When matlockite-type SrFBr ([110] axis strained uniaxially by -2%) is calculated with HSE06, the computed band gap is 6.31 eV.
When α-LiFeO2-type LiInO$_{2}$ ((001)-plane biaxial strain: -1.2%) is calculated with PBE+D3, the computed band gap is 1.85 eV. In the lab, unstrained LiInO2 (tetragonal, I41/amd) shows a band gap of 4.0 eV (powder, UV-vis diffuse reflectance).
When AgAlSSe [R3m, No. 160] is calculated with r2SCAN (remark: doubtful: the gap is so narrow that the bands may be crossed or inverted), the computed band gap is 0.13 eV.
When CsRbTeI$_{6}$ [F$\bar{4}$3m, No. 216] ([001] axis strained uniaxially by +1.5%) is calculated with SCAN, the computed band gap is 1.32 eV.
We ran PBE0@PBE on ZrSi$_{2}$N$_{4}$ [Pm, No. 6] and found that its computed band gap is 4.17 eV.
We ran r2SCAN on CoAuCuIn [F$\bar{4}$3m, No. 216] and found that its computed band gap is 0.00 eV.
We ran GW (G₀W₀@PBE) on Ge$_{4}$OS$_{3}$ [Pm, No. 6] and found that its computed band gap is 1.26 eV.
We ran PBE+D3 on cuprite (Cu$_{2}$O) ([111] axis strained uniaxially by +3%) and found that its computed band gap is 0.37 eV. In experiments on unstrained Cu2O (Pn-3m), the band gap is 2.1 eV (298 K).
When Na$_{2}$GeO$_{2}$ [P2$_{1}$2$_{1}$2$_{1}$, No. 19] is calculated with HSE06@PBE, the computed band gap is 3.62 eV.
We ran PBE on WMoSe$_{3}$Te [P3m1, No. 156] and found that its computed band gap is 0.64 eV.
We ran PBE+U on Sr2HfMnO6 [P4/mmm] (-3% uniaxial strain along [001]) (remark: not the ground state) and found that its computed band gap is 0.00 eV.
When ordered In$_{0.2}$Ga$_{0.8}$As [I$\bar{4}$, No. 82] is calculated with HSE06@PBE, the computed band gap is 0.96 eV. Measurements on In0.2Ga0.8As (alloy, F-43m) find a band gap of 1.13 eV (film, 300 K, direct, epitaxial single crystal on (100) GaAs, n = 1e17 to 1e18 cm-3, electroreflectance).
We ran PBEsol on Sb$_{2}$GeO$_{5}$ [Cmc2$_{1}$, No. 36] (sheared by +1.5% between the [100] and [001] axes) and found that its computed band gap is 2.19 eV.
We ran r2SCAN on La2Y3LuO9 [Cm] and found that its computed band gap is 4.11 eV.
We ran PBE0@PBE on WS2 [P63/mmc] (-2% biaxial strain in the (0001) plane) and found that its computed band gap is 2.05 eV. Experiment gives unstrained WS2 (layer-type, P63/mmc) a band gap of 1.35 eV.
When CdZnSSe [P3m1, No. 156] ((0001)-plane biaxial strain: +2%) is calculated with LDA+U, the computed band gap is 0.52 eV. When Cd0.5Zn0.5S0.5Se0.5 (wurtzite, P63mc) is measured, the band gap is 2.43 eV (film, 300 K, optical transmission).
We ran PBE+D3(BJ) on ZrPCl [P3m1, No. 156] ((0001)-plane biaxial strain: -2.4%) and found that its computed band gap is 1.55 eV.
We ran vdW-DF-cx on MnAl [Pm$\bar{3}$m, No. 221] and found that its computed band gap is 0.00 eV.
We ran PBE+D3(BJ) on Ga$_{2}$Al$_{4}$PAs$_{5}$ [P3m1, No. 156] (sheared by +1.2% between the [0001] and [1$\bar{1}$00] axes) and found that its computed band gap is 1.06 eV.
When ordered Hf$_{0.5}$Zr$_{0.5}$O$_{2}$ [Pc, No. 7] ([010] axis strained uniaxially by +2.4%) is calculated with HSE06@PBE, the computed band gap is 6.06 eV.
We ran HSE06@PBE on ordered Si$_{0.5}$Ge$_{2.5}$N$_{4}$ [Pm, No. 6] (-3% biaxial strain parallel to (010), zero out-of-plane strain) and found that its computed band gap is 4.61 eV.
When a sheet of HfZrS2Se2 (+2% biaxial strain in its plane) is calculated with HSE06@PBE, the computed band gap is 1.84 eV.
We ran PBE0 on ordered Ge$_{0.625}$Si$_{0.375}$ [P3m1, No. 156] ([1$\bar{1}$00] axis strained uniaxially by +1.6%) and found that its computed band gap is 1.52 eV.
We ran r2SCAN+D3(BJ) on Ba$_{3}$B$_{2}$N$_{4}$ [P2$_{1}$2$_{1}$2$_{1}$, No. 19] ((001)-plane biaxial strain: +2.4%) and found that its computed band gap is 2.93 eV.